orthorhombic hafnium zirconium niobium oxide HfZr<sub>2</sub>NbO<sub>8</sub> in Pmm2 ((001)-plane biaxial strain: -1%) was studied in PBEsol, where its V/N equals 10.7 Å^3/atom.

trigonal CaH<sub>12</sub>O<sub>6</sub>Br<sub>2</sub> in P321 (uniaxial strain ε = -0.5% along [0001]) was studied in PBEsol, where its strain energy E<sub>s</sub> equals 0.064 meV atom⁻¹ and its uniaxial stress (tension positive) equals -0.146 GPa.

Within GW (G0W0 from PBE), orthorhombic hafnium silicate in Cmmm is found to have a theoretical minimum vertical band gap of 3.673 eV.

hexagonal hafnium ruthenium nitride HfRuN<sub>2</sub> in P-6m2 was studied in PET-OMat-S (machine-learned potential), where its V/N equals 11.0 Å^3/atom.

hexagonal AlB<sub>5</sub>N<sub>6</sub> in P-62m was studied in GFN1-xTB (tight binding) (remark: doubtful), where its m<sub>e</sub>* equals 1.22 m_e.

Within GFN1-xTB (tight binding), beta-silicon nitride ((0001)-plane biaxial strain: +0.75%) is found to have a V/N of 11.4 Å^3/atom. Experiment gives unstrained Si3N4 (P63/m) a volume of 10.39 Å³/atom (200 K, diffraction).

Within LDA, rhombohedral GeSc<sub>2</sub>S<sub>2</sub>Te<sub>2</sub> in R3m is found to have a mean density of states in a window of roughly ±0.2 eV centred on E<sub>F</sub> of 0.823 states/eV per atom.

Within PBEsol, monoclinic Cs<sub>2</sub>Ge<sub>2</sub>Cl<sub>3</sub>Br<sub>3</sub> in Cm (at 1 GPa) is found to have a unit-cell parameter a of 7.535 angstrom, a lattice constant b of 7.522 angstrom, a c-axis length of 10.69 angstrom, a ρ of 4.151 g/cm³, a ⟨d<sub>NN</sub>⟩ of 2.745 angstrom and a shortest bond length from Br to its first coordination sphere of 2.585 angstrom.

α-quartz GeO2 in P3121 was studied in PW91 (remark: doubtful: it includes the strain energy of another functional's geometry), where its energy relative to the Pbcn phase equals -36.10 meV atom⁻¹.

orthorhombic tungsten molybdenum nitride WMoN<sub>2</sub> in Imm2 (uniaxial ε_[100] = +2%, ε<sub>⊥</sub> = 0) was studied in r2SCAN, where its mean density of states in a window of roughly ±0.2 eV centred on E<sub>F</sub> equals 0.524 states/eV per atom, its mean Fermi speed equals 5.830 10⁵ m/s, its strain energy E<sub>s</sub> equals 7.895 meV atom⁻¹ and its uniaxial stress (tension positive) equals 12.36 GPa.

Within LDA, monoclinic magnesium zinc oxide MgZnO<sub>2</sub> in C2/m (uniaxial strain ε = -1.2% along [100]) is found to have a m<sub>e</sub>* of 0.28 m_e.

Within GFN1-xTB (tight binding), monoclinic Al<sub>4</sub>P<sub>3</sub>As in Cm is found to have a V/N of 21.4 Å^3/atom.